SevenNet-l3i5 (machine-learned potential) run on Fe2Al3Sn in Fd-3m, cubic finished: G_VRH = 44.23 GPa, polycrystalline Young's modulus (Hill) = 116.2 GPa, elastic stiffness c11 = 179.2 GPa, elastic stiffness c12 = 65.99 GPa, elastic stiffness c44 = 37.47 GPa, ν (Hill average) = 0.313
PBEsol+D3(BJ) run on chalcopyrite CuGaS2 in I-42d, +1.5% uniaxial strain along [100] finished: theoretical energy gap = 0.76 eV [measured: unstrained CuGaS2 (I-42d): band gap = 2.43 eV]
vdW-DF3-opt2 run on cubic perovskite LaCuO3 finished: DOS within ~0.2 eV of EF = 0.225 states/eV per atom
HSE06+D3 run on C4H5N3O5 in P-1, triclinic, under biaxial strain of +1.5% in the (001) plane finished: a = 6.288 Å, b lattice parameter = 7.018 Å, ρ = 1.753 g/cm³, average distance from each atom to its closest neighbor = 1.135 Å, smallest first-neighbour distance of oxygen = 0.971 Å, first-shell O bond distance (max.) = 1.229 Å [measured: C4H5N3O5 (P-1): a = 6.302, b = 6.923, c = 8.233 Å (single crystal, 170 K, single-crystal X-ray diffraction, on the paper's own axes)]
DFT-PBEsol run on Na3Ba3As2Bi in P-62m, hexagonal finished: elastic stiffness c13 = 19.25 GPa, elastic stiffness c33 = 65.98 GPa, elastic stiffness c44 = 25.39 GPa, ν (Hill average) = 0.216, polycrystalline longitudinal sound velocity = 3.477 km/s, polycrystalline transverse sound velocity = 2.093 km/s
TASK run on Mg2AuCu3 in R-3m, rhombohedral finished: DOS within ~0.2 eV of EF = 0.376 states/eV per atom
DFT-PBEsol run on W2Ta3Ni in P4/mmm, tetragonal, [001]–[100] shear strain: +2.25% finished: theoretical energy gap = 0.00 eV
HSE06+D3(BJ) run on carbon ditelluride in Cmce, orthorhombic, under an applied pressure of 4 GPa finished: DOS within ~0.2 eV of EF = 0.089 states/eV per atom
DFT (LDA) run on CrPt2 in Immm, on the lattice of NbPt2 finished: DOS within ~0.2 eV of EF = 1.304 states/eV per atom, average Fermi velocity = 2.886 10⁵ m/s, spin polarization ratio near the Fermi energy = 32.61 %, highest spin magnetic moment among all atomic sites = 1.033 Bohr magnetons
r2SCAN+rVV10 run on Rb3MnCl5 in I4/mcm, tetragonal finished: net magnetic moment μ = 0.56 Bohr magnetons per atom
PET-OMat-S (machine-learned potential) run on Ce3Co2Zn2 in C2/m, monoclinic, under an applied pressure of 3 GPa finished: V/N = 19.8 Å³/atom
EAM (force field) run on Ta4Co5 in I4/mmm, tetragonal (remark: without LO-TO splitting) finished: highest Γ-point phonon frequency = 254 cm^-1